ZrCu2Si2 (space group I4/mmm, #139) by r2SCAN => E_p,mid/E_p,max of the three principal plasma energies 1, solar absorptance α_s (flat surface) 43 %, luminous transmittance in daylight (10 nm film) 21 %, −ε′/ε″ (633 nm) 0.00, reflectance R at λ = 633 nm 55 %, ΔR between polarizations at 633 nm 4 points
Sr2FeTaO6 (space group P21/c) by r2SCAN => formation enthalpy -2.95 eV atom⁻¹
RbNaTa2O6 (space group P4/mmm, #123) by r2SCAN => formation enthalpy -2.86 eV atom⁻¹
Mg6Se5S (space group C2/m, #12) by r2SCAN => ρ 3.96 g/cc, formation energy ΔE_cp relative to the most competing phases 16 meV/atom, cohesive energy 3.65 eV atom⁻¹
MnInAlS4 (space group Pnma, #62) by r2SCAN => G 30 GPa, modulus of elasticity in tension 78 GPa
Bi2TeSe2 (space group Pnma, #62) by r2SCAN+rVV10 => ρ 7.63 g/cc, formation energy ΔE_cp relative to the most competing phases 40 meV/atom, cohesive energy 2.93 eV atom⁻¹ [observed: Bi2TeSe2 (tetradymite structure, R-3m): density = 7.94 g/cm³ (from X-ray cell)]
Cu2MgIn2S5 (space group Cm, #8) by vdW-DF-cx => formation enthalpy -0.68 eV atom⁻¹
gamma-Bi2MoO6 by r2SCAN+rVV10 => bulk elastic modulus 59 GPa
Sr3Cu4Zn4(100) (space group Immm, #71) by r2SCAN => surface energy γ 0.69 J/m^2
SrCaSn (space group Pnma, #62) by G0W0@r2SCAN => G₀W₀ valence-band complexity factor 2.1, G₀W₀ quasiparticle hole mass in the direction of smallest mass 0.20 m0, one-shot GW effective mass of holes in the heaviest direction 1.63 m0, assured hole complexity factor (G0W0) 2.1, assured hole density-of-states effective mass (G0W0) 0.79 m0
perovskite calcium stannate by HSE06 => calculated E_g^dir 4.29 eV
Ti3SiN2 (space group P63/mmc, #194) by r2SCAN, from the Fermi surface => average Drude plasma frequency 3.15 eV
double perovskite LiLa2OsO6 by r2SCAN => bulk elastic modulus 106 GPa
B20 RhSn by r2SCAN => ρ 10.75 g/cc, formation energy ΔE_cp relative to the most competing phases 27 meV/atom, cohesive energy 4.81 eV atom⁻¹, density of states at the Fermi level 0.22 per eV per atom
Ba3Lu2O6(102) (space group I4/mmm, #139) by r2SCAN => surface energy γ 0.81 J/m^2
α-alumina (space group R-3c, #167) by r2SCANh => calculated E_gap 8.17 eV [observed: band gap = 8.8 eV]
NaTc3As2 (space group C2/m, #12) by r2SCAN => ρ 7.14 g/cc, formation energy ΔE_cp relative to the most competing phases -34 meV/atom, cohesive energy 4.58 eV atom⁻¹, density of states at the Fermi level 0.45 per eV per atom
TmHg5 (space group Cmmm) by linear response in r2SCAN => electron-phonon coupling constant λ (r2SCAN) 0.99
SrCaCd4 (space group P6/mmm, #191) by r2SCAN with the coupling to phonons => γ (r2SCAN) 13.82 mJ/(mol K²)
FeCo4(121) (space group I4/m, #87) by r2SCAN => WF 4.87 eV
AgMgGaTe3 (space group Cc) by r2SCAN => mean atomic volume 31.8 Å3/atom
YRu3B2 (space group P6/mmm, #191) by PBEsol => mean atomic volume 12.9 Å3/atom [observed: volume = 13.13 Å³/atom (diffraction)]
Pa3Ge (space group Pm-3m, #221), at: R by PBEsol, harmonic => lowest Γ-point optical phonon frequency (PBEsol, negative if imaginary) 102 cm⁻¹, ω_max(Γ) (PBEsol, no NAC) 176 cm⁻¹, minimum phonon wavenumber over wave vectors that double the unit cell (DFT-PBEsol, negative when imaginary) -18 cm⁻¹, largest imaginary phonon frequency from PBEsol (shown as negative, 0 if none) -18 cm⁻¹, maximum lattice vibrational frequency at the PBEsol level 179 cm⁻¹, minimum R-point phonon frequency from PBEsol (negative values indicate imaginary modes) -18 cm⁻¹
RbGeIO6 (space group P312, #149) by HSE06 => net spin moment 0.00 μB per atom